Simulation summary

[DFT (LDA)] HgZnS2 (space group P3m1): formation energy per atom = -0.6 eV/atom
[r2SCAN+D4] AgAuO (space group Cmme): theoretical band gap = 0.8 eV
[revPBE+D3(BJ)] θ-alumina, (001) plane strained biaxially by +2%: electron band mass = 0.37 m0
[DFT-PBE] zirconia (ZrO2) (space group P42/nmc), (001) plane strained biaxially by +3.6%: average volume per atom = 12 Å³/atom [measured: unstrained ZrO2 (P42/nmc): volume 11.13 Å³/atom (diffraction)]
[PET-OMat-S (machine-learned potential)] antifluorite Li2S (space group Fm-3m): average volume per atom = 15 Å³/atom [measured: volume 15.62 Å³/atom (diffraction)]
[mBJ] AlNO4 (space group P3221): electron band mass = 0.77 m0
[DFT-r2SCAN] TiO2(B) (space group C2/m), -2% uniaxial strain along [010]: electron band mass = 2.01 m0 [measured: unstrained TiO2 (anatase, I41/amd): electron mass 1 m_e (smallest effective mass, slightly oxygen-deficient)]
[PBE+U] CsMnAsO4 (space group Pnma): largest local spin magnetic moment μ_spin = 4.580 μ_B
[DFT-PBE] BaSrScTaO6 (space group P4/nmm) (remark: doubtful: it includes the strain energy of another functional's geometry): energy relative to the ordered F-43m structure = -4.599 meV/atom
[DFT-PBEsol] AgLi3Se2 (space group Cmme): density = 3.175 g/cc, ⟨dNN⟩ = 2.399 Å, a-axis length = 7.781 Å, b-axis length = 9.202 Å, lattice parameter c = 8.375 Å, Ag-site bond length averaged over the 2 nearest neighbours = 2.436 Å
[MACE-MPA-0 (machine-learned potential)] NbCu5 (space group R-3c): formation energy per atom = 0.2 eV/atom
[PBE+U] SrCo3O4 (space group P1): largest local spin magnetic moment μ_spin = 2.620 μ_B
[DFT-r2SCAN] TiNb2TaC4 (space group P2/m), (010) plane strained biaxially by -0.8%: average volume per atom = 11 Å³/atom
[DFT-r2SCAN] In3GaSe3S, sheet, +1.2% biaxial strain in its plane: electron band mass = 0.20 m0
[AM05] platinum silicide (PtSi) (space group P213): average volume per atom = 15 Å³/atom [measured: PtSi (Pnma): volume 14.95 Å³/atom (diffraction)]
[DFT-r2SCAN] NbWC (space group P3m1): DOS near EF (about ±0.2 eV) = 0.351 states/eV per atom, mean Fermi velocity ⟨vF⟩ = 6.550 10⁵ m/s